crystal	space group	case	theory	remark	result	observed
TiHf4NbC6	P3m1	point defect P_C (site 1 of 6), substitution level 1/24	HSE06	doubtful: it includes the strain energy of another functional's geometry	substitution energy 0.81 eV	-
RhAu4	I4/m	(100) slab, 9.5 Å thick film	r2SCAN	-	work function 5.26 eV	-
Pt5Cu6Zn	Immm	point defect Va_Pt× (site 2 of 3), periodic cell with 36 atoms	r2SCAN	-	mean outward shift of the defect site's first shell of neighbours -0.041 Å; largest shift of a host atom 0.076 Å	-
WPt14Pd	P4/mmm	neutral Pt vacancy (site 1 of 5), 32-atom cell	HSE06	-	density of states within about 0.4 eV of the Fermi level 0.892 states/eV per atom	-
InAl5Sb6	Pm	point defect Va_In×, periodic cell with 48 atoms	DD-r²SCANH	-	computed widest gap near the Fermi level 1.008 eV; net spin moment of the cell 1 μB; largest spin moment on one atom 0.288 μB	-
RuWO5	Pmma	P substituting for O (next to 2 Ru), 1 in 20	r2SCAN	-	lattice constant a 6.913 Å; lattice constant b 3.833 Å; lattice constant c 6.201 Å; mean distance from the doped site to its 2 nearest neighbours 2.032 Å; change in volume per atom 3.208 %	-
Ti4AuGaC2	P-6m2	neutral C vacancy, 32-atom cell, from the pure elements	HSE06	doubtful: it includes the strain energy of another functional's geometry	formation energy 3.17 eV	-
Ra2MgF6	I4/mmm	neutral Ra vacancy, 45-atom cell	MS2	-	computed widest gap near the Fermi level 6.804 eV; computed gap between filled and empty levels 0.000 eV	-
Ca8AuBi5	I-4	neutral Ca-on-Bi antisite (site 2 of 2), 28-atom cell	r2SCAN	doubtful	net spin moment of the cell 1 μB	-
Pt2ZnSi2	C2/m	-	r²SCAN+SOC	-	density of states within about 0.4 eV of the Fermi level 0.250 states/eV per atom	-
CaZn	R-3m	(11-20) slab, 10.9 Å thick film	r2SCAN	-	computed band gap 0.00 eV	-
WPtAl	I-4m2	Cd substituting for Al (next to 6 Pt and 6 W), 1 in 8	r²SCAN+D3(BJ)-ATM	doubtful: it includes the strain energy of another functional's geometry	substitution energy 1.95 eV	-
GdCuGa3	I4mm	-	HSE12	-	net magnetic moment 1.43 μB/atom	-
CeY3Rh4P4	C2	-	HISS	-	computed band gap 0.00 eV	-
HfZrAg	P4/mmm	(110) surface, 6.8 Å film	HSE06	-	work function 3.75 eV	-
CaMg5Ag2	Immm	(010) surface, 4.3 Å film	r²SCAN+D3(BJ)-ATM	-	surface energy 0.93 J/m2	-
AsPSe3	C2/m	-	r²SCAN+D3(BJ)	-	formation energy -0.03 eV/atom	-
Ti3Pt5Ag4	Cm	-	PET-OMat-S (machine-learned potential)	-	volume 16.5 Å³/atom	-
TaPt2S3Se3	P3m1	neutral O interstitial, 36-atom cell	r2SCAN	-	density of states within about 0.4 eV of the Fermi level 0.146 states/eV per atom	-
MgLa2	P4/mmm	(110) slab, 7.9 Å thick film	r2SCAN	-	surface energy 0.76 J/m2	-
In6BiSb2Se3	C2/m	-	PBEsol	doubtful: the cell and its end members may not have kept one structure	energy of mixing from In2SbSe and In2BiSe in the P4/mmm structure 0.084 meV/atom	-
AuAg5Te8	I-4	-	HSE06	-	computed gap between filled and empty levels 0.085 eV	-
Ag3Sn	I4/mmm	-	r2SCAN	-	formation energy 0.04 eV/atom	Ag3Sn (Pmmn): formation enthalpy -18.8 kJ/mol (extrapolated from measurements at 327 to 427 K, at 298 K, by electromotive force measurements)
SnGe4C	I-4m2	(100) slab, slab thickness 7.6 Å, H-passivated	HSE06	doubtful	electron affinity 3.83 eV	-